Calculated properties

Calculations on CuZrGe (I4/mmm, No. 139) with HSE06 yield a volume of 16.4 Å^3/atom.

With LAK, we obtain for AuCd-type MoPt (uniaxial strain ∥ [001]: -1%) a volume of 15.6 Å^3/atom.

With MACE-MPA-0+D3(BJ) (machine-learned potential), we obtain for chalcopyrite cadmium tin arsenide a volume of 28.3 Å^3/atom.

Calculations on Ir$_3$WO$_8$ (Immm, No. 71) with SevenNet-l3i5 (machine-learned potential) yield a volume of 11.3 Å^3/atom.

Calculations on MoCuAl (I4mm, No. 107) with LDA yield a volume of 13.4 Å^3/atom.

With r2SCAN, we obtain for Sc$_4$SnC$_2$Se (P$\bar{6}$m2, No. 187) a volume of 17.4 Å^3/atom.

In the lab, unstrained BeO (P63mc) shows a volume of 6.90 Å³/atom (diffraction). With MS-B86bl, we obtain for zinc-blende beryllium oxide (+1% isotropic strain within the (110) plane) a volume of 7.1 Å^3/atom.

Calculations on SrRh$_2$B$_2$N (I4/mmm, No. 139) with optPBE-vdW yield a volume of 12.9 Å^3/atom.

Calculations on La2FeAlO6 (I4/m) (+3% biaxial strain in the (001) plane) with SevenNet-0 (machine-learned potential) (remark: not the ground state) yield a volume of 12.2 Å^3/atom.

With rVV10, we obtain for SrBi$_2$O$_4$ (R$\bar{3}$m, No. 166) (uniaxial strain ∥ [11$\bar{2}$0]: +3%) a volume of 19.8 Å^3/atom.

Calculations on In4N2PAs (I-4) (+3% biaxial strain in the (001) plane) with r2SCAN+rVV10 yield a volume of 20.7 Å^3/atom.

Calculations on LiTlHfF6 (P312) with PBEsol yield a volume of 17.0 Å^3/atom.